Computed values

crystal & symmetry & theory & formation energy [eV/atom] & experimental value \\
\hline
Na4SeS & P4/mmm & r2SCAN+rVV10 & -1.26 & - \\
tetragonal ScCu$_{2}$ & I4/mmm & r²SCAN & -0.24 & - \\
orthorhombic Ba$_{3}$Ga$_{2}$N$_{4}$ & Pnna & HSE & -0.56 & - \\
tetragonal Cu$_{6}$NbO$_{8}$ & I422 & r²SCAN & -1.12 & - \\
hexagonal W$_{3}$MoSe$_{8}$ & P$\bar{6}$m2 & r2SCAN+rVV10 & -0.65 & - \\
cubic perovskite SZO & - & r²SCAN & -3.54 & SrZrO3 (orthorhombic perovskite, Pnma): formation enthalpy = -1768 kJ/mol (powder, 298.15 K, emf third-law analysis combined with binary oxide data) \\
orthorhombic gallium orthoarsenate & C222$_{1}$ & r²SCAN & -1.61 & GaAsO4 (P3121): formation enthalpy = -1.739 eV/atom (298 K) \\
tetragonal copper cadmium tin selenide & I$\bar{4}$2m & LDA & -0.33 & - \\
tetragonal LaIr$_{2}$Zn$_{2}$ & P4/mmm & r²SCAN & -0.57 & - \\
tetragonal MnPd$_{4}$ & I4/m & r²SCAN & -0.29 & - \\
orthorhombic CoMoTeO$_{6}$ & P2$_{1}$2$_{1}$2 & r2SCAN+U+rVV10 & -1.55 & - \\
CaCu4Zn8 & I4/mmm & r²SCAN & -0.18 & - \\